Computed values

* orthorhombic ordered ZnS₀.₅Se₀.₅(010) surface (#26), 13.4 Å film: GGA-PBEsol ionization potential 5.64 eV
* zinc-blende GaP(110) surface (#216), 5.8 Å film: GGA-PBEsol ionization potential 5.38 eV [experiment: ionisation energy = 6.01 eV ((110) face)]